{"compound": "Mg2YPd3", "space_group": "P4/mmm", "method": "DFT-PBEsol", "remark": "without LO-TO splitting", "top zone-centre optical mode [cm⁻¹]": 304}
{"compound": "Zr3FeZn2", "space_group": "P4/mmm", "method": "DFT-PBEsol", "v_t (polycrystal) [km s⁻¹]": 2.169, "Θ_D (elastic) [K]": 283.0}
{"compound": "Sr2AlNbO6", "space_group": "I4/m", "method": "DFT-PBEsol", "effective mass of electrons [m_0]": 0.88}
{"compound": "Sb2Te5", "space_group": "C2/m", "method": "vdW-DF3-opt1", "heat of formation [eV atom⁻¹]": 0.04}
{"compound": "C5Ge4Si3", "space_group": "P3m1", "method": "PET-OMat-S (machine-learned potential)", "heat of formation [eV atom⁻¹]": 0.59}
{"compound": "ZnN6", "space_group": "C2", "method": "WC", "remark": "doubtful: it includes the strain energy of another functional's geometry", "heat of formation [eV atom⁻¹]": 0.36, "experiment": "ZnN6 (phase not stated): formation enthalpy 50.8 kcal/mol"}
{"compound": "half-Heusler TiPtGe", "space_group": "F-43m", "system": "+1.5% uniaxial strain along [110]", "method": "PET-OMAD-S (machine-learned potential)", "average volume per atom [Å³/atom]": 17.4}
{"compound": "RbK3Na2As2", "space_group": "P3m1", "system": "-1% strain applied along the [11-20] axis", "method": "PET-OMat-S (machine-learned potential)", "lowest optical phonon frequency at Γ (imaginary shown as negative) [cm⁻¹]": 47.44}
{"compound": "PdNiSi4", "space_group": "R-3m", "method": "DFT-PBEsol", "elastic constant C33 [GPa]": 204.7, "elastic constant C44 [GPa]": 26.27, "Poisson's ratio (Voigt–Reuss–Hill average)": 0.431, "polycrystalline P-wave velocity [km s⁻¹]": 5.787, "v_t (polycrystal) [km s⁻¹]": 2.016, "Θ_D (elastic) [K]": 279.8}
{"compound": "titanium monosulphide", "space_group": "P-6m2", "method": "TM", "mean density of states in a window of roughly ±0.2 eV centred on E_F [states/eV per atom]": 0.165, "Fermi-surface average of v_F [10⁵ m/s]": 2.301}
{"compound": "KNa2BP2", "space_group": "I4/mmm", "method": "PET-OMat-S (machine-learned potential)", "average volume per atom [Å³/atom]": 26.3}
{"compound": "Ti2Pt2NiCuZn2", "space_group": "P-4m2", "method": "DFT (r2SCAN)", "mean density of states in a window of roughly ±0.2 eV centred on E_F [states/eV per atom]": 0.695}
{"compound": "LaHgSbO", "space_group": "P4/nmm", "method": "DFT-PBEsol", "lowest optical phonon frequency at Γ (imaginary shown as negative) [cm⁻¹]": 38.93}
{"compound": "CsYSeTe", "space_group": "R3m", "method": "DFT-PBEsol", "total (electronic + ionic) dielectric constant": 13.4}
{"compound": "Cd4SSe2Te", "space_group": "Amm2", "method": "hybrid DFT (HSE06)", "computed E_g^dir [eV]": 1.087}
{"compound": "SnCdS2", "space_group": "Pmmm", "method": "optB88-vdW", "mean density of states in a window of roughly ±0.2 eV centred on E_F [states/eV per atom]": 0.166, "Fermi-surface average of v_F [10⁵ m/s]": 7.532}
{"compound": "TiW2Ru5Al2", "space_group": "P4/mmm", "method": "DFT (r2SCAN)", "D_calc [g cm⁻³]": 11.49, "nearest-neighbor distance averaged over all atoms [angstrom]": 2.600, "a-axis length [angstrom]": 3.005, "lattice parameter c [angstrom]": 15.60, "mean distance between the tungsten site and the 14 closest atoms [angstrom]": 2.850}
{"compound": "TaRhCo", "space_group": "P63/mmc", "system": "+3% biaxial strain in the (0001) plane", "method": "MACE-MPA-0 (machine-learned potential)", "lowest optical phonon frequency at Γ (imaginary shown as negative) [cm⁻¹]": 60.71}
{"compound": "TaRu3", "space_group": "Pm-3m", "method": "DFT-PBEsol", "ρ(300 K) [uOhm cm]": 11.9}
{"compound": "Fe3Ga", "space_group": "Immm", "system": "+1% uniaxial strain along [010]", "method": "hybrid DFT (HSE06)", "computed energy band gap [eV]": 0.00}
{"compound": "SrMgS2O8", "space_group": "P-3m1", "method": "DD-r2SCANH", "computed E_g^dir [eV]": 10.27}
{"compound": "cubic zinc(II) sulfide", "system": "+1% strain applied along the [001] axis", "method": "PBEsol+U+D3(BJ)-ATM", "average volume per atom [Å³/atom]": 19.1, "experiment": "unstrained ZnS (F-43m): volume 20.51 Å³/atom (diffraction)"}
{"compound": "SrCuBiTe3", "space_group": "P21/m", "method": "DFT-PBEsol", "lowest optical phonon frequency at Γ (imaginary shown as negative) [cm⁻¹]": 27.90}
{"compound": "K2TlAsBr6", "space_group": "R3", "method": "hybrid DFT (HSE06)", "computed E_g^dir [eV]": 2.341}